With BEEF-vdW, we obtain for BaNiPb3 in I4mm, no. 107 (on the lattice of BaPdPb3) a density of states N(E) averaged over approximately EF ± 0.2 eV of 0.455 states/eV per atom.
Calculations on InPSTe2 in Imm2, no. 44 (at 1 GPa) with OFR2 (remark: doubtful) yield a density of states N(E) averaged over approximately EF ± 0.2 eV of 0.376 states/eV per atom.
Calculations on ordered Hf0.25Zr0.75O2 in R-3m, no. 166 with MACE-MPA-0 (machine-learned potential) yield a C44 of 158.9 GPa, a VRH Poisson's ratio of 0.335, a polycrystalline longitudinal sound velocity of 7.023 km s⁻¹, a S-wave velocity of the polycrystalline material of 3.497 km s⁻¹ and a Debye temperature derived from elastic moduli of 520.6 K.
With hybrid DFT (HSE06), we obtain for LaZnHfAs3 in P21/m (+2.4% uniaxial strain along [001], other dimensions held) a density of states N(E) averaged over approximately EF ± 0.4 eV of 0.081 states/eV per atom.
Calculations on Co5Pd2Ni5 in C2/m (-1% biaxial strain in the (010) plane) with DFT (r2SCAN) yield an a of 10.42 Å, a b lattice parameter of 3.677 Å, a lattice parameter c of 7.924 Å, a ρ of 9.765 g cm⁻³, an average nearest-neighbor distance of 2.418 Å and a shortest Ni–neighbor distance in the first coordination shell of 2.382 Å.
Calculations on Heusler MnCo2Si (+2.4% biaxial strain in the (001) plane, other dimensions held) with DFT (r2SCAN) yield a density of states N(E) averaged over approximately EF ± 0.2 eV of 0.302 states/eV per atom, a mean carrier speed at the Fermi energy of 5.382 10⁵ m/s, a DOS spin polarization near EF of 93.71 %, a largest single-site spin moment (m_max) of 3.225 μ_B, an energy difference ΔE with respect to the unstrained lattice of 19.54 meV atom⁻¹ and a mean biaxial stress (tension positive) of 11.27 GPa. Measurements on unstrained MnCo2Si (Heusler, Fm-3m) find an ordered moment of 3.57 μB (for Mn).
With DFT (LDA), we obtain for LuMoN3 in Ama2, no. 40 a computed energy band gap of 0.89 eV.
With DFT (r2SCAN), we obtain for Mg2PdAl in P4/mmm, no. 123 a density of states N(E) averaged over approximately EF ± 0.2 eV of 0.324 states/eV per atom and a mean carrier speed at the Fermi energy of 9.561 10⁵ m/s.
Calculations on Cs3H2F in P-3m1 with hybrid DFT (HSE06) yield a computed energy band gap of 3.81 eV.
Calculations on ZrNiCuIn in F-43m, no. 216 with hybrid DFT (HSE06) yield a computed energy band gap of 0.00 eV.
Calculations on ordered Sr0.5Ca0.5Pt3Ga2 in P6/mmm, no. 191 with DFT-PBEsol yield a cell volume per atom of 17.8 Å³/atom.
Calculations on WAg in Pm-3m, no. 221 (at 12 GPa) with DFT (r2SCAN) yield a density of states N(E) averaged over approximately EF ± 0.2 eV of 1.128 states/eV per atom and a mean carrier speed at the Fermi energy of 4.122 10⁵ m/s.
Calculations on Cs6OSe2 in P-3m1, no. 164 (at 1.5 GPa) with RS-DDH yield a computed Eg^dir of 3.670 eV.
With MS2, we obtain for PtNi4 in I4/m, no. 87 (+2.4% biaxial strain in the (001) plane) a magnetization M of 0.73 μB/atom.
Calculations on NaCuCdS2 in P3m1 (at 3 GPa) with hybrid DFT (HSE06) yield an a of 3.943 Å, a lattice parameter c of 7.136 Å, a ρ of 4.546 g cm⁻³, an average nearest-neighbor distance of 2.489 Å, a shortest Cd–neighbor distance in the first coordination shell of 2.509 Å and a longest Cd bond length in the first coordination shell of 2.537 Å.
Calculations on Ti4CoNiAl5 in Pm, no. 6 (-1% biaxial strain in the (010) plane) with hybrid DFT (HSE06) yield a density of states N(E) averaged over approximately EF ± 0.4 eV of 0.386 states/eV per atom, an energy difference ΔE with respect to the unstrained lattice of 2.768 meV atom⁻¹ and a mean biaxial stress (tension positive) of -2.284 GPa.
With DFT-PBEsol, we obtain for manganese(II) oxide in R3m, no. 160 (remark: not the ground state) a computed energy band gap of 0.00 eV. As measured, MnO (Fm-3m) has a band gap of 3.6 eV.
Calculations on RuAsSe in P21 (+3% biaxial strain in the (001) plane) with hybrid DFT (HSE06) yield an a of 6.241 Å, a b lattice parameter of 6.238 Å, a lattice parameter c of 6.107 Å, a ρ of 7.793 g cm⁻³, an average nearest-neighbor distance of 2.441 Å and a shortest Se–neighbor distance in the first coordination shell of 2.413 Å. In experiments on unstrained RuAsSe (arsenopyrite type, P21/c), the density is 8.11 g/cm³ (298 K, X-ray density).
Calculations on Mo2W2S7Te in P3m1 (+1.6% uniaxial strain along [11-20], other dimensions held) with r2SCAN+D3(BJ) yield a computed energy band gap of 0.23 eV.
Calculations on TiIr2 in Fd-3m, no. 227 with hybrid DFT (HSE06) yield a density of states N(E) averaged over approximately EF ± 0.2 eV of 0.944 states/eV per atom, a Hill-averaged shear modulus GH of 139.5 GPa, a modulus of elasticity (Hill average) of 359.4 GPa, an energy relative to the Cmmm phase of 523.9 meV atom⁻¹, a VRH Poisson's ratio of 0.288 and a polycrystalline longitudinal sound velocity of 5.516 km s⁻¹.
With M06-HF, we obtain for InGa2TeSe2 in P3m1 (at 0.5 GPa) a computed Eg^dir of 5.470 eV.
With DFT-PBEsol, we obtain for Ti5Mg2 in C2/m, no. 12 a density of states N(E) averaged over approximately EF ± 0.2 eV of 1.285 states/eV per atom.
With r2SCAN+SOC, we obtain for Sr2Pd3ZnGe4 in P-4m2, no. 115 (+1% uniaxial strain along [001], other dimensions held) a density of states N(E) averaged over approximately EF ± 0.2 eV of 0.433 states/eV per atom, an energy difference ΔE with respect to the unstrained lattice of 0.834 meV atom⁻¹ and a uniaxial stress σ (positive in tension) of 1.221 GPa.
With DFT (LDA), we obtain for ordered CaGa3Si0.5Ge0.5 in Amm2, no. 38 a density of states N(E) averaged over approximately EF ± 0.2 eV of 0.238 states/eV per atom.
Calculations on Bi3RuMn2O9 in C2/m, no. 12 with DFT (r2SCAN) yield a ρ of 8.775 g cm⁻³, an average nearest-neighbor distance of 2.031 Å, an a of 5.684 Å, a b lattice parameter of 5.521 Å, a lattice parameter c of 11.84 Å and a β (conventional cell) of 90.09 deg.
With PET-OMat-S (machine-learned potential), we obtain for CaCd2S3 in C2/m, no. 12 a formation energy of -1.05 eV atom⁻¹.
With SevenNet-0 (machine-learned potential), we obtain for FePtNi4 in Cmmm (+4.5% biaxial strain in the (100) plane) a cell volume per atom of 12.0 Å³/atom.
Calculations on TiBrI2 in Ama2, no. 40 (+2% uniaxial strain along [010]) with DFT (LDA) (remark: doubtful: the k-mesh, or the interpolation on it, may be too coarse) yield a magnetization M of 0.12 μB/atom.
Calculations on VMnFeIn in F-43m, no. 216 with DFT-PBEsol (remark: doubtful; without LO-TO splitting) yield a highest-frequency Γ mode without LO–TO splitting of 263 cm-1.
With DFT (r2SCAN), we obtain for ordered CuAlSe0.5Te1.5 in C2, no. 5 a cell volume per atom of 25.9 Å³/atom.
Calculations on Ti6PdPt in Pm-3 with revTPSS yield a computed energy band gap of 0.00 eV.
With DFT (r2SCAN), we obtain for LaCu2BiO2Te2 in Cmm2, no. 35 a strong-absorption onset (α = 10 μm⁻¹) of 1.759 eV, an optical reflectivity at a wavelength of 589 nm of 37.24 %, a RI at 589 nm of 3.895, an optical extinction coefficient at a wavelength of 589 nm of 0.929, a RI at 193 nm of 1.714 and an optical extinction coefficient at a wavelength of 193 nm of 2.249.